Calculations on K₂O₂ (Cmce) with vdW-DF2 yield a lattice constant a of 6.864 Å, a lattice constant b of 7.103 Å and a lattice constant c of 6.556 Å. Experiment gives it a = 6.736, b = 7.001, c = 6.479 Å (diffraction, on the paper's own axes).

Calculations on DyNiSb (F-43m) with RPBE yield a lattice constant a of 6.414 Å. Measurements on it find a = 6.298 Å (MgAgAs type (half-Heusler)).